First-principles data

Si<sub>6</sub>TiW<sub>2</sub> (space group C222) by r²SCAN, quasi-harmonic to first order → mean linear thermal expansion at 300 K by r2SCAN 7.2 10⁻⁶/K, mean linear thermal expansion from 300 to 1000 K by r2SCAN 8.0 10⁻⁶/K, mean Grüneisen parameter at 300 K by r2SCAN 1.64, thermal pressure coefficient at 300 K by r2SCAN 4.31 MPa/K
Co<sub>24</sub>Fe<sub>5</sub> (space group I-43m) by r²SCAN, quasi-harmonic to first order → mean linear thermal expansion at 300 K by r2SCAN 11.7 10⁻⁶/K, mean linear thermal expansion from 300 to 1000 K by r2SCAN 12.6 10⁻⁶/K, mean Grüneisen parameter at 300 K by r2SCAN 2.09, thermal pressure coefficient at 300 K by r2SCAN 7.35 MPa/K
AlB<sub>3</sub>Sc (space group R-3m) by r²SCAN, quasi-harmonic to first order → mean linear thermal expansion at 300 K by r2SCAN 7.7 10⁻⁶/K, mean linear thermal expansion from 300 to 1000 K by r2SCAN 9.8 10⁻⁶/K, mean Grüneisen parameter at 300 K by r2SCAN 1.43, thermal pressure coefficient at 300 K by r2SCAN 3.84 MPa/K
As<sub>2</sub>Rh<sub>5</sub>Sr (space group Immm) by r²SCAN, quasi-harmonic to first order → mean linear thermal expansion at 300 K by r2SCAN 11.7 10⁻⁶/K, mean linear thermal expansion from 300 to 1000 K by r2SCAN 12.1 10⁻⁶/K, mean Grüneisen parameter at 300 K by r2SCAN 2.22, thermal pressure coefficient at 300 K by r2SCAN 5.24 MPa/K
HfTe<sub>4</sub> (space group P4/mcc) by r²SCAN, quasi-harmonic to first order → mean linear thermal expansion at 300 K by r2SCAN 11.9 10⁻⁶/K, mean linear thermal expansion from 300 to 1000 K by r2SCAN 11.8 10⁻⁶/K, mean Grüneisen parameter at 300 K by r2SCAN 0.84, thermal pressure coefficient at 300 K by r2SCAN 1.05 MPa/K, thermal expansion along a at 300 K by r2SCAN 11.6 10⁻⁶/K, thermal expansion along b at 300 K by r2SCAN 11.6 10⁻⁶/K
GePtS (space group Pca2<sub>1</sub>) by r²SCAN, quasi-harmonic to first order → mean linear thermal expansion at 300 K by r2SCAN 7.3 10⁻⁶/K, mean linear thermal expansion from 300 to 1000 K by r2SCAN 7.9 10⁻⁶/K, mean Grüneisen parameter at 300 K by r2SCAN 1.45, thermal pressure coefficient at 300 K by r2SCAN 3.15 MPa/K
L12 triiron aluminide by r²SCAN, quasi-harmonic to first order → mean linear thermal expansion at 300 K by r2SCAN 11.07 10⁻⁶/K, mean linear thermal expansion from 300 to 1000 K by r2SCAN 12.3 10⁻⁶/K, mean Grüneisen parameter at 300 K by r2SCAN 1.73, thermal pressure coefficient at 300 K by r2SCAN 5.34 MPa/K [experimental value: Fe3Al (DO3, Fm-3m): linear thermal expansion coefficient = 19 10⁻⁶/K]
L12 yttrium trialuminide (space group Pm-3m) by r²SCAN, quasi-harmonic to first order → mean linear thermal expansion at 300 K by r2SCAN 13.9 10⁻⁶/K, mean linear thermal expansion from 300 to 1000 K by r2SCAN 14.9 10⁻⁶/K, mean Grüneisen parameter at 300 K by r2SCAN 1.68, thermal pressure coefficient at 300 K by r2SCAN 3.33 MPa/K
breithauptite (nickel antimonide) by r²SCAN, quasi-harmonic to first order → mean linear thermal expansion at 300 K by r2SCAN 13.1 10⁻⁶/K, mean linear thermal expansion from 300 to 1000 K by r2SCAN 13.8 10⁻⁶/K, mean Grüneisen parameter at 300 K by r2SCAN 2.04, thermal pressure coefficient at 300 K by r2SCAN 4.75 MPa/K
Ba<sub>2</sub>NiO<sub>6</sub>Re (space group Fm-3m) by r²SCAN, quasi-harmonic to first order → mean linear thermal expansion at 300 K by r2SCAN 11.3 10⁻⁶/K, mean linear thermal expansion from 300 to 1000 K by r2SCAN 12.3 10⁻⁶/K, mean Grüneisen parameter at 300 K by r2SCAN 1.79, thermal pressure coefficient at 300 K by r2SCAN 4.82 MPa/K
ThNi5 (space group P6/mmm) by r²SCAN, quasi-harmonic to first order → mean linear thermal expansion at 300 K by r2SCAN 9.73 10⁻⁶/K, mean linear thermal expansion from 300 to 1000 K by r2SCAN 10.3 10⁻⁶/K, mean Grüneisen parameter at 300 K by r2SCAN 1.71, thermal pressure coefficient at 300 K by r2SCAN 4.94 MPa/K
NaScHfO4 (space group Pmc21) by r²SCAN, quasi-harmonic to first order → mean linear thermal expansion at 300 K by r2SCAN 9.8 10⁻⁶/K, mean linear thermal expansion from 300 to 1000 K by r2SCAN 11.2 10⁻⁶/K, mean Grüneisen parameter at 300 K by r2SCAN 1.311, thermal pressure coefficient at 300 K by r2SCAN 3.55 MPa/K
Ge<sub>4</sub>Ni<sub>15</sub>Pt (space group P4/mmm) by r²SCAN, quasi-harmonic to first order → mean linear thermal expansion at 300 K by r2SCAN 12.39 10⁻⁶/K, mean linear thermal expansion from 300 to 1000 K by r2SCAN 13.1 10⁻⁶/K, mean Grüneisen parameter at 300 K by r2SCAN 2.19, thermal pressure coefficient at 300 K by r2SCAN 7.70 MPa/K
BeCd<sub>3</sub>S<sub>4</sub> (space group I-42m) by r²SCAN, quasi-harmonic to first order → mean linear thermal expansion at 300 K by r2SCAN 6.0 10⁻⁶/K, mean linear thermal expansion from 300 to 1000 K by r2SCAN 7.1 10⁻⁶/K, mean Grüneisen parameter at 300 K by r2SCAN 0.73, thermal pressure coefficient at 300 K by r2SCAN 1.21 MPa/K
Fe2Ni3 (space group I4/mmm) by r²SCAN, quasi-harmonic to first order → mean linear thermal expansion at 300 K by r2SCAN 12.15 10⁻⁶/K, mean linear thermal expansion from 300 to 1000 K by r2SCAN 13.0 10⁻⁶/K, mean Grüneisen parameter at 300 K by r2SCAN 2.02, thermal pressure coefficient at 300 K by r2SCAN 7.07 MPa/K
KO<sub>8</sub>Ta<sub>3</sub> (space group P2<sub>1</sub>/c) by r²SCAN, quasi-harmonic to first order → mean linear thermal expansion at 300 K by r2SCAN 8.5 10⁻⁶/K, mean linear thermal expansion from 300 to 1000 K by r2SCAN 9.4 10⁻⁶/K, mean Grüneisen parameter at 300 K by r2SCAN 0.92, thermal pressure coefficient at 300 K by r2SCAN 2.22 MPa/K
Ga2TeS2 (space group I41md) by r²SCAN, quasi-harmonic to first order → mean linear thermal expansion at 300 K by r2SCAN 9.3 10⁻⁶/K, mean linear thermal expansion from 300 to 1000 K by r2SCAN 10.0 10⁻⁶/K, mean Grüneisen parameter at 300 K by r2SCAN 0.58, thermal pressure coefficient at 300 K by r2SCAN 0.83 MPa/K
Cu<sub>3</sub>Lu<sub>2</sub>RuSi<sub>4</sub> (space group P-4m2) by r²SCAN, quasi-harmonic to first order → mean linear thermal expansion at 300 K by r2SCAN 10.8 10⁻⁶/K, mean linear thermal expansion from 300 to 1000 K by r2SCAN 11.7 10⁻⁶/K, mean Grüneisen parameter at 300 K by r2SCAN 1.80, thermal pressure coefficient at 300 K by r2SCAN 4.42 MPa/K
M-type gadolinium tantalate by r²SCAN, quasi-harmonic to first order → mean linear thermal expansion at 300 K by r2SCAN 8.5 10⁻⁶/K, mean linear thermal expansion from 300 to 1000 K by r2SCAN 9.5 10⁻⁶/K, mean Grüneisen parameter at 300 K by r2SCAN 1.54, thermal pressure coefficient at 300 K by r2SCAN 3.87 MPa/K
GeMnTm (space group Pnma) by r²SCAN, quasi-harmonic to first order → mean linear thermal expansion at 300 K by r2SCAN 12.0 10⁻⁶/K, mean linear thermal expansion from 300 to 1000 K by r2SCAN 12.3 10⁻⁶/K, mean Grüneisen parameter at 300 K by r2SCAN 1.47, thermal pressure coefficient at 300 K by r2SCAN 3.08 MPa/K
V8O15 (space group P-1) by r²SCAN, quasi-harmonic to first order → mean linear thermal expansion at 300 K by r2SCAN 7.1 10⁻⁶/K, mean linear thermal expansion from 300 to 1000 K by r2SCAN 8.2 10⁻⁶/K, mean Grüneisen parameter at 300 K by r2SCAN 1.34, thermal pressure coefficient at 300 K by r2SCAN 4.35 MPa/K
Cs<sub>2</sub>GeLi<sub>2</sub>O<sub>4</sub> (space group P-1) by r²SCAN, quasi-harmonic to first order → mean linear thermal expansion at 300 K by r2SCAN 18.3 10⁻⁶/K, mean Grüneisen parameter at 300 K by r2SCAN 0.98, thermal pressure coefficient at 300 K by r2SCAN 1.92 MPa/K
defect chalcopyrite manganese thiogallate by r²SCAN, quasi-harmonic to first order → mean linear thermal expansion at 300 K by r2SCAN 7.1 10⁻⁶/K, mean linear thermal expansion from 300 to 1000 K by r2SCAN 7.9 10⁻⁶/K, mean Grüneisen parameter at 300 K by r2SCAN 0.56, thermal pressure coefficient at 300 K by r2SCAN 0.94 MPa/K
niobium tin carbide MAX phase (space group P6<sub>3</sub>/mmc) by r²SCAN, quasi-harmonic to first order → mean linear thermal expansion at 300 K by r2SCAN 7.6 10⁻⁶/K, mean linear thermal expansion from 300 to 1000 K by r2SCAN 8.27 10⁻⁶/K, mean Grüneisen parameter at 300 K by r2SCAN 1.69, thermal pressure coefficient at 300 K by r2SCAN 3.79 MPa/K [experimental value: linear thermal expansion coefficient = 9.3 10⁻⁶/K (average over a and c axes, high-temperature diffraction)]
pseudobrookite-type aluminum titanate by r²SCAN, quasi-harmonic to first order → mean linear thermal expansion at 300 K by r2SCAN 7.0 10⁻⁶/K, mean linear thermal expansion from 300 to 1000 K by r2SCAN 8.8 10⁻⁶/K, mean Grüneisen parameter at 300 K by r2SCAN 1.47, thermal pressure coefficient at 300 K by r2SCAN 4.05 MPa/K [experimental value: linear thermal expansion coefficient = -1.9 10⁻⁶/K (polycrystal, 298 to 1273 K)]
HfNTi (space group Cmmm) by r²SCAN, quasi-harmonic to first order → mean linear thermal expansion at 300 K by r2SCAN 6.2 10⁻⁶/K, mean linear thermal expansion from 300 to 1000 K by r2SCAN 7.25 10⁻⁶/K, mean Grüneisen parameter at 300 K by r2SCAN 1.51, thermal pressure coefficient at 300 K by r2SCAN 3.74 MPa/K
zirconium silicate (ZrSiO<sub>4</sub>) (space group I4<sub>1</sub>/amd) by r²SCAN, quasi-harmonic to first order → mean linear thermal expansion at 300 K by r2SCAN 2.9 10⁻⁶/K, mean linear thermal expansion from 300 to 1000 K by r2SCAN 4.0 10⁻⁶/K, mean Grüneisen parameter at 300 K by r2SCAN 0.74, thermal pressure coefficient at 300 K by r2SCAN 1.86 MPa/K [experimental value: linear thermal expansion coefficient = 3.4 10⁻⁶/K (powder, 298 K), Grüneisen parameter = 0.99 (zircon, from thermal expansion, bulk modulus and specific heat, from elastic constants)]
olivine magnesium orthosilicate by r²SCAN, quasi-harmonic to first order → mean linear thermal expansion at 300 K by r2SCAN 9.1 10⁻⁶/K, mean linear thermal expansion from 300 to 1000 K by r2SCAN 11.0 10⁻⁶/K, mean Grüneisen parameter at 300 K by r2SCAN 1.26, thermal pressure coefficient at 300 K by r2SCAN 3.39 MPa/K [experimental value: linear thermal expansion coefficient = 11 10⁻⁶/K (298 to 1273 K), Grüneisen parameter = 1.29 (300 K)]
δ′-niobium nitride (space group P6<sub>3</sub>/mmc) by r²SCAN, quasi-harmonic to first order → mean linear thermal expansion at 300 K by r2SCAN 4.9 10⁻⁶/K, mean linear thermal expansion from 300 to 1000 K by r2SCAN 6.14 10⁻⁶/K, mean Grüneisen parameter at 300 K by r2SCAN 1.66, thermal pressure coefficient at 300 K by r2SCAN 4.78 MPa/K [experimental value: NbN (cubic, Fm-3m): linear thermal expansion coefficient = 10.1 10⁻⁶/K (293 to 1273 K)]
Be<sub>15</sub>Cu<sub>8</sub>Ta<sub>6</sub> (space group Fm-3m) by r²SCAN, quasi-harmonic to first order → mean linear thermal expansion at 300 K by r2SCAN 9.0 10⁻⁶/K, mean linear thermal expansion from 300 to 1000 K by r2SCAN 10.5 10⁻⁶/K, mean Grüneisen parameter at 300 K by r2SCAN 1.54, thermal pressure coefficient at 300 K by r2SCAN 4.67 MPa/K
ErMn<sub>2</sub>Si<sub>2</sub> (space group I4/mmm) by r²SCAN, quasi-harmonic to first order → mean linear thermal expansion at 300 K by r2SCAN 9.2 10⁻⁶/K, mean linear thermal expansion from 300 to 1000 K by r2SCAN 10.1 10⁻⁶/K, mean Grüneisen parameter at 300 K by r2SCAN 1.50, thermal pressure coefficient at 300 K by r2SCAN 3.57 MPa/K
barium dititanate (BaTi<sub>2</sub>O<sub>5</sub>) (space group C2) by r²SCAN, quasi-harmonic to first order → mean linear thermal expansion at 300 K by r2SCAN 10.0 10⁻⁶/K, mean linear thermal expansion from 300 to 1000 K by r2SCAN 11.1 10⁻⁶/K, mean Grüneisen parameter at 300 K by r2SCAN 1.50, thermal pressure coefficient at 300 K by r2SCAN 3.77 MPa/K